| crystal | symmetry | system | theory | remark | result | measured |
|---|---|---|---|---|---|---|
| tungsten vanadium oxide (WVO4) | No. 65 | uniaxially strained by -0.5% along [010] | PET-OMat-S (machine-learned potential) | doubtful: it relaxed to a cell whose proportions differ from the given one's by over 8% | cell volume per atom 11.4 A^3/atom | - |
| beta-Si3N4 | - | uniaxially strained by -3% along [1-100] | DFT-r2SCAN | - | lowest zone-center optical phonon frequency (negative if imaginary) 173.6 cm-1 | - |
| tantalum niobium nitride (TaNbN2) | No. 51 | - | r2SCAN+SOC | - | cell volume per atom 10.6 A^3/atom | - |
| iron nickel sulfide (FeNiS2) | No. 227 | - | PET-OMat-S (machine-learned potential) | - | heat of formation -0.16 eV per atom | - |
| Ba3BPO3 | No. 194 | +1% isotropic strain within the (0001) plane | DFT-PBE | - | ΔE vs. the undeformed cell 1.685 meV per atom; average in-plane stress (tensile positive) 1.138 GPa | - |
| Laves phase Bi2Rb | - | +2% isotropic strain within the (001) plane | revPBE | - | ΔE vs. the undeformed cell 2.269 meV per atom; average in-plane stress (tensile positive) 0.539 GPa | - |
| cesium copper chloride (CsCuCl3) | No. 20 | +0.5% isotropic strain within the (001) plane | DFT-PBEsol | - | lattice constant a 7.270 Å; lattice constant b 12.06 Å; c-axis length 11.83 Å; theoretical density 3.880 g/cm^3; nearest-neighbor distance averaged over all atoms 2.485 Å; shortest Cl–neighbor distance in the first coordination shell 2.207 Å | - |
| barium yttrium gallium telluride (Ba2YGaTe5) | No. 36 | - | HSE06@PBE | - | theoretical bandgap energy 0.92 eV | band gap = 1.08 eV (powder, diffuse reflectance) |
| hexagonal GaInO3 | No. 194 | -4.5% isotropic strain within the (11-20) plane | PET-OMat-S (machine-learned potential) | - | ΔE vs. the undeformed cell 36.16 meV per atom; average in-plane stress (tensile positive) -10.44 GPa | - |
| Ti3Co3Ge2Si | P-6 | +1.5% biaxial strain in the (10-10) plane | DFT-PBE | - | magnetization M 0.04 μB per atom | - |
| sodium manganese arsenide (NaMnAs) | No. 129 | +2.4% biaxial strain in (110), no Poisson relaxation | MACE-MPA-0+D3(BJ) (machine-learned potential) | - | ΔE vs. the undeformed cell 5.673 meV per atom; average in-plane stress (tensile positive) 1.946 GPa | - |
| ScCu2PS2 | I4/mmm | - | DFT-PBE | - | heat of formation -0.55 eV per atom | - |
| Ge5Si9 | No. 160 | - | PET-MAD-S 1.6 (machine-learned potential) | - | lowest zone-center optical phonon frequency (negative if imaginary) 45.62 cm-1 | - |
| LiO3Cl | Pnma | - | DFT-PBEsol | - | theoretical density 2.518 g/cm^3; nearest-neighbor distance averaged over all atoms 1.607 Å | LiO3Cl (phase not stated): density = 2.631 g/cm³ (293 K) |
| Nb4TaVC2N4 | Cm | +1% uniaxial strain along [100] | DFT-r2SCAN | - | lattice constant a 5.968 Å; lattice constant b 5.664 Å; c-axis length 7.785 Å; theoretical density 8.791 g/cm^3; nearest-neighbor distance averaged over all atoms 2.207 Å; shortest Ta–neighbor distance in the first coordination shell 2.209 Å | - |
| Ni-Cu compound Ni2Cu3 | No. 12 | uniaxially strained by -3% along [100] | MACE-MPA-0 (machine-learned potential) | - | cell volume per atom 11.3 A^3/atom | - |